Calculated properties

rhombohedral V2O3, (10-11)-oriented surface, 7.9 Å slab; vdW-DF-cx (remark: doubtful); calculated bandgap 0.00 eV [lab value: bulk V2O3 (phase not stated): band gap 0.66 eV (70 K)]
HfCo6Si6 (P6/mmm, no. 191), (10-11)-oriented surface, 7.3 Å slab; HSE06 hybrid DFT; calculated bandgap 0.00 eV
Sc3GeS2 (Immm, no. 71), (0 0 1)-oriented surface, 16.7 Å slab; HSE06 hybrid DFT; calculated bandgap 0.00 eV
PdNiAuIn2 (P3m1, no. 156), (11-20)-oriented surface, 8.8 Å slab; GGA-PBEsol; calculated bandgap 0.00 eV
Nb2Ni (C2/m, no. 12); GGA-PBEsol; calculated bandgap 0.00 eV
Sr2Cu2Zn (Immm), (100) surface, 8.5 Å film; r2SCAN meta-GGA; calculated bandgap 0.00 eV
InGaAl8As8Sb2 (C2, no. 5); B1WC; calculated bandgap 1.55 eV
Mo3W3Ir4Ni2 (Imm2, no. 44); r2SCAN+rVV10; calculated bandgap 0.00 eV
LuPO4 (I41/a, no. 88), (0 0 1)-oriented surface, 13.7 Å slab; HSE06 hybrid DFT; calculated bandgap 6.73 eV [lab value: bulk LuPO4 (I41/amd): band gap 8.3 eV]
ZrCoSi (Pnma, no. 62); GGA-PBEsol; calculated bandgap 0.00 eV
alpha-Ti (P63/mmc), (10-11) surface, 15.4 Å film; HSE06 hybrid DFT; calculated bandgap 0.00 eV [lab value: bulk Ti (P63/mmc): band gap 0 eV (a metal, no gap)]
Zr3CoBi (P21/m), (010) surface, 7.9 Å film; HSEsol; calculated bandgap 0.00 eV